We ran DFT (PBE) on CdTlAg₄La₂ (P4/mmm) and found that its elastic constant C33 is 72.02 GPa, its elastic constant C44 is 11.44 GPa, its Poisson's ratio (Hill average) is 0.414, its longitudinal speed of sound in a polycrystal is 2.896 km/s, its transverse speed of sound in a polycrystal is 1.111 km/s and its elastic Debye temperature is 129.7 K.

When alpha-PbO2-type SnO2 (Pbcn) (+1% biaxial strain in the (010) plane) is calculated with DFT (PBEsol), the longest distance from O to its first shell of neighbours is 2.115 Å and the strain normal to the (010) plane is -0.946 %.

We ran DFT (PBE) on Fe (Fm3̄m) (remark: doubtful) and found that its density of states within about 0.2 eV of the Fermi level is 1.727 states/eV per atom, its mean Fermi velocity is 3.557 10⁵ m/s, its shear modulus (Hill average) is 172.2 GPa, its Young's modulus (Hill average) is 430.4 GPa, its elastic constant C11 is 426.3 GPa and its elastic constant C12 is 217.3 GPa. When Fe (Im-3m) is measured, the shear modulus is 82 GPa (polycrystal, electrolytic). When Fe (bcc, Im-3m) is measured, the Young's modulus is 211.4 GPa.

When Ta2O5 (Cmmm) (+1.6% biaxial strain in the (001) plane, other dimensions held) is calculated with HSE06@PBE, the calculated band gap is 3.95 eV. Experimentally, unstrained Ta2O5 (Amm2) has a band gap of 4.0 eV (powder, diffuse reflectance).

We ran DFT (PBEsol) on AlScGaInSe₆ (R3) and found that its density is 5.336 g/cm³, its mean distance to the nearest neighbour is 2.575 Å, its lattice constant a is 6.617 Å, its lattice constant c is 17.98 Å and its mean distance from the Se site to its 4 nearest neighbours is 2.653 Å.

When NbP₂ (C2/m) is calculated with SevenNet-0 (machine-learned potential), the volume is 16.3 Å³/atom.

We ran DFT (r2SCAN) on ordered TiGe₀.₂₅Si₁.₇₅ (C2) (+1% uniaxial strain along [001]) and found that its energy relative to the unstrained cell is 1.064 meV/atom and its uniaxial stress, positive in tension is 2.701 GPa.

When Ga₂AlP₃ (I4̄m2) is calculated with GW (G0W0 from PBE), the calculated smallest direct gap is 2.453 eV.